CrTl in Fd-3m was studied in r2SCAN meta-GGA, where its volume equals 21.7 Å³/atom.
Within r2SCAN meta-GGA, ZnMg4SeTe4 in Imm2 is found to have a volume of 31.0 Å³/atom.
Within r2SCAN meta-GGA, FeCo3Pd in P1 (Cm order) is found to have a volume of 12.0 Å³/atom.
Li8Ga in I4/mmm was studied in mBEEF, where its volume equals 17.0 Å³/atom.
Within HSE06 hybrid DFT, SrTiV2O8 in P-3m1 is found to have a volume of 14.6 Å³/atom.
SrAg6Si2 in P4/mmm was studied in DFT-LDA, where its volume equals 17.7 Å³/atom.
Sc3TiPd4 in I4/mmm (+2% biaxial strain in the (001) plane) was studied in DFT (PBEsol), where its volume equals 17.1 Å³/atom.
SnPbS2 in Pmmm was studied in DFT (PBEsol), where its volume equals 24.7 Å³/atom.
Bi3Se4 in R-3m (-1% biaxial strain in the (0001) plane) was studied in rev-vdW-DF2, where its volume equals 29.0 Å³/atom. In the lab, unstrained Bi3Se4 (R-3m) shows a volume of 29.67 Å³/atom (diffraction).
Within r2SCAN meta-GGA, CdZn3SeTe3 in Amm2 is found to have a volume of 28.7 Å³/atom.
Within vdW-DF-cx, CaLa2ZrO6 in R-3 is found to have a volume of 14.7 Å³/atom.
Within HSE06 hybrid DFT, CuZnAlSe3 in Cm is found to have a volume of 22.4 Å³/atom.
BaAg2SiO3Se in Cmm2 was studied in HSE06 hybrid DFT, where its volume equals 18.3 Å³/atom.
Within rev-vdW-DF2, Ge4Zn2O4Br3Cl in P1 (at 8 GPa) is found to have a volume of 15.9 Å³/atom.
Ti3Ag3Au in Cmmm (-1.6% biaxial strain in the (010) plane) was studied in DFT (PBEsol), where its volume equals 16.2 Å³/atom.
Within HSE06 hybrid DFT, BaHfSe3 in Amm2 is found to have a volume of 28.2 Å³/atom.
Within MACE-MPA-0 (machine-learned potential), AlTiTaO6 in P42nm is found to have a volume of 10.6 Å³/atom.
Within r2SCAN meta-GGA, Ba2ZnMoO6 in Fm-3m is found to have a volume of 13.4 Å³/atom.
Within r2SCAN meta-GGA, In2Ga4PSb5 in Cm is found to have a volume of 29.3 Å³/atom.
AlSCl in P21/m was studied in rev-vdW-DF2, where its volume equals 24.0 Å³/atom.
Within DFT (PBEsol), Na3Cu3Sb2Se2S6 in P1 is found to have a volume of 23.5 Å³/atom.
Within r2SCAN meta-GGA, Tl4MnSnF12 in R-3m is found to have a volume of 17.4 Å³/atom.
Pb2HgO2Cl2 in C2/m (+2.4% biaxial strain in the (010) plane) was studied in r2SCAN+rVV10, where its volume equals 22.2 Å³/atom.
skippenite (Bi2Se2Te) in R-3m (+2.4% uniaxial strain along [0001]) was studied in rVV10, where its volume equals 32.2 Å³/atom. Experimentally, unstrained Bi2Se2Te (R-3m) has a volume of 29.43 Å³/atom (diffraction).